Simulation summary

Formula & Symmetry & System & Theory & Remark & Result & measured \\
\hline
CoGaMn$_2$ & F$\bar{4}$3m, no. 216 & under biaxial strain of +3.6% in the (001) plane & LDA & doubtful & density of states within about 0.2 eV of the Fermi level 0.364 states/eV per atom; mean Fermi velocity 1.611 10⁵ m/s; spin polarisation near the Fermi level 58.73 %; largest spin moment on one atom 2.305 μB; energy relative to the unstrained cell 23.80 meV/atom; mean in-plane stress, positive in tension 9.897 GPa & - \\
ordered Ta$_{0.5}$Nb$_{0.5}$CoSi$_{0.25}$Ge$_{0.75}$ & I$\bar{4}$2m, no. 121 & - & PET-OMat-S (machine-learned potential) & - & bulk modulus 188 GPa & - \\
beta-tungsten diphosphide & - & - & PBEsol & without LO-TO splitting & highest zone-center phonon frequency 538 cm-1 & highest zone-centre phonon 550 cm⁻¹ (single crystal, Raman scattering) \\
CuW$_4$ & I4/mmm, no. 139 & - & MACE-MPA-0 (machine-learned potential) & without LO-TO splitting & highest zone-center phonon frequency 179 cm-1 & - \\
AuInZr & P6$_3$mc, no. 186 & - & PET-OMat-S (machine-learned potential) & - & elastic constant C44 46.61 GPa; Poisson's ratio (Hill average) 0.308; longitudinal speed of sound in a polycrystal 3.732 km/s; transverse speed of sound in a polycrystal 1.966 km/s; elastic Debye temperature 236.4 K & - \\
Sr3Lu4O9 & R3 & - & PBEsol+D3(BJ) & - & formation energy -3.50 eV/atom & - \\
paraelectric barium monoaluminate & - & +0.75% uniaxial deformation along [1$\bar{1}$00] & rigid-ion Morse (force field) & without LO-TO splitting & highest zone-center phonon frequency 909 cm-1 & - \\
GaNbO$_6$Sr$_2$ & I4/m, no. 87 & - & DD-RSH-CAM+SOC & - & calculated band gap 6.31 eV & band gap 3.8 eV (powder, diffuse reflectance) \\
LuGa4AlP6 & P3m1 & - & HSE06 & - & calculated smallest direct gap 2.337 eV; hole mass (harmonic mean over directions) 0.343 m_e & - \\
bismuth antimonate & Cm, no. 8 & - & r2SCAN+D3(BJ) & - & hole mass (harmonic mean over directions) 1.224 m_e & - \\
C$_2$InSnTi$_4$ & P$\bar{6}$m2, no. 187 & at the lattice parameters of Ti$_4$InAlC$_2$ & r2SCAN & - & resistivity from phonons at 300 K (in the basal plane) 13.09 μΩ cm; resistivity from phonons at 300 K (along c) 39.62 μΩ cm; electron-phonon coupling constant λ 0.210; electrons' mean free path at 300 K 10.86 nm & - \\
silicon dioxide & I4/m, no. 87 & - & HSE06 & doubtful: it includes the strain energy of another functional's geometry & formation energy -2.71 eV/atom & SiO2 (phase not stated): formation enthalpy -910.9 kJ/mol (298.15 K, solid) \\
BaSSe$_2$ & P$\bar{4}$2$_1$m, no. 113 & -2% uniaxial deformation along [100] & HSE06 & - & calculated smallest direct gap 1.903 eV; energy relative to the unstrained cell 1.065 meV/atom; uniaxial stress, positive in tension -0.611 GPa & - \\
AlZn$_8$ & I4/mmm, no. 139 & - & PBEsol & - & density of states within about 0.2 eV of the Fermi level 0.286 states/eV per atom & - \\
Ge$_2$LaMnPd & I$\bar{4}$m2, no. 119 & +2% equibiaxial strain in (110), other strain components zero & r2SCAN+rVV10 & - & density of states within about 0.2 eV of the Fermi level 0.314 states/eV per atom; spin polarisation near the Fermi level 11.23 %; largest spin moment on one atom 4.034 μB; energy relative to the unstrained cell 10.78 meV/atom; mean in-plane stress, positive in tension 4.254 GPa & - \\
ordered In$_{0.5}$Ga$_{0.5}$As$_{0.25}$Sb$_{0.25}$P$_{0.5}$ & Pm, no. 6 & - & PBEsol & - & longitudinal speed of sound in a polycrystal 4.517 km/s; transverse speed of sound in a polycrystal 2.505 km/s; elastic Debye temperature 282.8 K & - \\
Ag$_5$Sn & P$\bar{6}$2m, no. 189 & under biaxial strain of -2% in the (0001) plane & PBEsol & doubtful & energy relative to the unstrained cell 9.217 meV/atom & - \\
CuIrMg$_4$ & I422, no. 97 & at 5 GPa & r2SCAN & - & calculated band gap 0.00 eV & - \\
cadmium aluminum oxide & P$\bar{4}$2m, no. 111 & - & HSE06 & doubtful: two programs disagree under PBEsol; without LO-TO splitting & highest zone-center phonon frequency 729 cm-1 & - \\
ordered AuInTe$_{1.5}$Se$_{0.5}$ & P1, no. 1 & - & r2SCAN-L & - & volume 31.4 Å³/atom & - \\
MoNbV$_4$ & F$\bar{4}$3m, no. 216 & - & vdW-DF3-opt2 & doubtful: the average over energy may be far from the value at the Fermi level itself, and can even change the other way & density of states within about 0.2 eV of the Fermi level 0.629 states/eV per atom & - \\
B$_2$Ca$_2$MgO$_6$ & C2/m, no. 12 & - & PET-OMat-S (machine-learned potential) & doubtful: the cell is unstable against strain in DFT & shear modulus (Hill average) 38.05 GPa; Young's modulus (Hill average) 102.1 GPa; Poisson's ratio (Hill average) 0.342; longitudinal speed of sound in a polycrystal 7.106 km/s; transverse speed of sound in a polycrystal 3.484 km/s; elastic Debye temperature 528.8 K & - \\
NbSTe & P2/m, no. 10 & - & HSEsol & doubtful: it includes the strain energy of another functional's geometry & energy of mixing from NbTe2 and NbS2 in the P-3m1 structure -11.12 meV/atom & - \\
MoNiSi$_2$ & P4/nmm, no. 129 & - & PBEsol & - & volume 12.8 Å³/atom & - \\